{"compound": "rock-salt ZrC", "space_group": "Fm-3m", "system": "B substituting for C, 1 in 16", "method": "DFT-r2SCAN", "a-axis lattice constant [angstrom]": 4.722, "mean distance between the dopant and its 6 nearest neighbours [angstrom]": 2.397, "per-atom volume change ΔV/V_0 [%]": 0.664}
{"compound": "Sr2NiSi3", "space_group": "Pmm2", "method": "DFT-r2SCAN", "a-axis lattice constant [angstrom]": 3.949, "unit-cell parameter b [angstrom]": 4.719, "c-axis lattice parameter [angstrom]": 7.136}
{"compound": "Ti6FeIn2", "space_group": "P-62m", "system": "Hf at the Ti position (13-fold site), 1 in 18", "method": "DFT-r2SCAN", "a-axis lattice constant [angstrom]": 7.647, "c-axis lattice parameter [angstrom]": 3.146, "mean distance between the dopant and its 13 nearest neighbours [angstrom]": 3.041, "per-atom volume change ΔV/V_0 [%]": 1.136}
{"compound": "barite-type SrSO4", "method": "DFT-HSE06", "a-axis lattice constant [angstrom]": 8.376, "unit-cell parameter b [angstrom]": 5.413, "c-axis lattice parameter [angstrom]": 6.906, "experiment": "a = 8.36, b = 5.352, c = 6.858 Å (diffraction, on the paper's own axes)"}